Compound & Space group & Case & Method & Remark & Highest Γ-point phonon frequency [1/cm] & expt. \\
\hline
ordered AlP$_{0.25}$As$_{0.75}$ & Amm2 & - & GFN1-xTB (tight binding) & without LO-TO splitting & 393 & - \\
Fe$_{2}$Co$_{3}$PtNi$_{2}$ & Pmmm & - & PET-OMat-S (machine-learned potential) & without LO-TO splitting & 258 & - \\
gamma-CuBr & F-43m & +1% biaxial strain in the (111) plane & GFN1-xTB (tight binding) & without LO-TO splitting & 166 & unstrained CuBr (F-43m): highest zone-centre phonon = 135 cm⁻¹ (77 K, inelastic neutron scattering) \\
LaZnPO & P4/nmm & -0.5% biaxial strain in the (100) plane & DFT (PBE) & without LO-TO splitting & 438 & - \\
Pd3Ni4Ge4Si & I4mm & - & PET-OMat-S (machine-learned potential) & without LO-TO splitting & 317 & - \\
CdSnO2Se & P4/mmm & - & PET-OMat-S (machine-learned potential) & without LO-TO splitting & 711 & - \\
sinoite (Si$_{2}$N$_{2}$O) & - & +1% biaxial strain in the (001) plane & MACE-MPA-0 (machine-learned potential) & without LO-TO splitting & 1012 & - \\
zinc-blende SiGe & F-43m & +3.6% biaxial strain in the (110) plane & DFT (PBE) & without LO-TO splitting & 386 & Si0.5Ge0.5 (diamond-type random alloy, Fd-3m): highest zone-centre phonon = 490 cm⁻¹ (film, 300 K, Raman scattering) \\
CdZnS2 & R3m & - & Stillinger-Weber (force field) & without LO-TO splitting & 449 & - \\
β-tin Si & I41/amd & -1.2% uniaxial strain along [110] & PET-OMAD-S (machine-learned potential) & without LO-TO splitting & 351 & unstrained Si (Fd-3m): highest zone-centre phonon = 520 cm⁻¹ (Raman scattering) \\
Pb$_{4}$Sn$_{2}$Bi$_{2}$O$_{13}$ & Imm2 & - & SevenNet-l3i5 (machine-learned potential) & without LO-TO splitting & 668 & - \\
zinc-blende AlP & F$\bar{4}$3m & - & DFT (LDA) & without LO-TO splitting & 439 & zone-centre TO phonon = 439.4 cm⁻¹ (zincblende, single crystal) \\
B1 ZrC & - & at 20 GPa & DFT (PBEsol) & without LO-TO splitting & 506 & ZrC (Fm-3m) at ambient pressure: zone-centre TO phonon = 13 THz (zone-centre optical mode, TO and LO not distinguished) \\
Cu2OSe & R-3m & - & SevenNet-l3i5 (machine-learned potential) & without LO-TO splitting & 250 & - \\
GaAlPSb & Pmm2 & - & PET-OMAD-S (machine-learned potential) & without LO-TO splitting & 395 & - \\
wurtzite InAs & P6$_{3}$mc & - & DFT (PBEsol) & without LO-TO splitting & 212 & InAs (P63mc): highest zone-centre phonon = 217.2 cm⁻¹ (nanostructure, 78 K, Raman scattering) \\
NiAs-type NiBi & - & +1% uniaxial strain along [0001] & PET-OMAD-S (machine-learned potential) & without LO-TO splitting & 201 & - \\
ordered Sn$_{0.25}$Ge$_{0.125}$Si$_{0.625}$ & Cm & - & GFN1-xTB (tight binding) & without LO-TO splitting & 458 & - \\
HfN & P63/mmc & - & DFT (PBE) & without LO-TO splitting & 633 & - \\
β-NaFeO2-type LiInS$_{2}$ & - & +1.5% shear strain between [100] and [010] & DFT (PBE) & without LO-TO splitting & 361 & LiInS2 (Pna21): highest zone-centre phonon = 400 cm⁻¹ (at room temperature, by infrared reflectivity, on a single crystal) \\
Ti$_{2}$N$_{2}$ClBr & Pmm2 & -0.75% biaxial strain in the (001) plane & MACE-MPA-0+D3(BJ) (machine-learned potential) & without LO-TO splitting & 608 & - \\
Ta$_{2}$CS & R$\bar{3}$m & -2.4% biaxial strain in the (10-10) plane & PET-OMAD-S (machine-learned potential) & without LO-TO splitting & 710 & - \\
NaHgSc$_{2}$Te$_{4}$ & P4/mmm & - & AM05 & without LO-TO splitting & 220 & - \\
KLiSe & P4/nmm & +1.6% uniaxial strain along [100], other dimensions held & DFT (PBEsol) & without LO-TO splitting & 364 & - \\